DFT results

DFT (LDA) gives ordered Sn0.125Si0.875 in P2_1/m, #11 ([001] axis strained uniaxially by -0.8%) an atomic volume of 21.1 Å³ per atom.

GFN1-xTB (tight binding) gives ordered PbSe0.2Te0.8 in I4/mmm, #139 an atomic volume of 29.3 Å³ per atom.

DFT-PBEsol gives ScAlO3 in Cm, #8 an atomic volume of 11.1 Å³ per atom. As measured, ScAlO3 (Pnma) has a volume of 9.30 Å³/atom (283 K, diffraction).

PET-OMat-S (machine-learned potential) predicts that TiTaVSi6 in P2, #3 has an atomic volume of 13.9 Å³ per atom.